{"compound": "MgIn2S4", "space_group": "I-42m", "method": "DFT (PBEsol)", "computed band gap [eV]": 1.64}
{"compound": "rhombohedral Al6As4GaN3", "space_group": "R3m", "method": "r2SCAN meta-GGA", "enthalpy of formation [eV atom⁻¹]": -0.48}
{"compound": "monoclinic MgSe3Te2Zn4", "space_group": "Cm", "method": "DFT (PBEsol)", "remark": "doubtful", "low-frequency dielectric constant": 10.3}
{"compound": "Pt3Cu", "space_group": "I4/mmm", "system": "on the lattice of Co3Cu", "method": "DFT (PBEsol)", "computed band gap [eV]": 0.00}
{"compound": "epsilon-Ag3Sn", "space_group": "Pmmn", "system": "+1.5% uniaxial strain along [010]", "experiment": "Ag3Sn (Pmmn): a = 4.78, b = 5.968, c = 5.184 Å (diffraction, on the paper's own axes)", "method": "r2SCAN meta-GGA", "remark": "doubtful: the k-mesh, or the interpolation on it, may be too coarse", "lattice parameter along the a axis [Å]": 4.803, "unit-cell parameter b [Å]": 6.095, "lattice constant c [Å]": 5.166}
{"compound": "Hf2RhAu3", "space_group": "P4mm", "method": "HSE06 hybrid DFT", "atomic volume [A^3/atom]": 17.8}
{"compound": "trigonal BaCa2NbO9SrTa", "space_group": "P3m1", "method": "DFT (PBEsol)", "average high-frequency dielectric constant": 3.949, "polarization-averaged long-wavelength refractive index": 1.987, "optical anisotropy Δn (ne − no)": -0.188}
{"compound": "trigonal Au2In2Sb", "space_group": "P-3m1", "system": "-3% uniaxial deformation along [11-20]", "method": "DFT (PBEsol)", "remark": "without LO-TO splitting", "highest phonon wavenumber at q = 0 (without LO–TO splitting) [cm^-1]": 142}
{"compound": "D019 Co3W", "system": "(10-10) biaxial strain, ε = +3%", "method": "DFT (PBEsol)", "average DOS within approximately ±0.2 eV of the Fermi level [states/eV per atom]": 0.773, "spin polarization ratio near the Fermi energy [%]": -5.70, "largest local magnetic moment (spin contribution) [μB]": 0.381, "elastic strain energy [meV per atom]": 34.46, "mean in-plane stress σ∥ (positive = tensile) [GPa]": 15.77}
{"compound": "trigonal S3Se7TiZr4", "space_group": "P3m1", "method": "r²SCAN+D3(BJ)", "remark": "without LO-TO splitting", "highest phonon wavenumber at q = 0 (without LO–TO splitting) [cm^-1]": 331}
{"compound": "Y2LuInO", "space_group": "P4/mmm", "method": "SevenNet-l3i5 (machine-learned potential)", "VRH shear modulus G [GPa]": 38.08, "E_VRH [GPa]": 101.7, "single-crystal elastic constant C11 [GPa]": 142.0, "single-crystal elastic constant C12 [GPa]": 68.23, "single-crystal elastic constant C13 [GPa]": 87.22, "single-crystal elastic constant C33 [GPa]": 166.7}
{"compound": "orthorhombic FrH2Pt", "space_group": "Cmcm", "method": "r²SCAN-L", "average DOS within approximately ±0.4 eV of the Fermi level [states/eV per atom]": 0.118}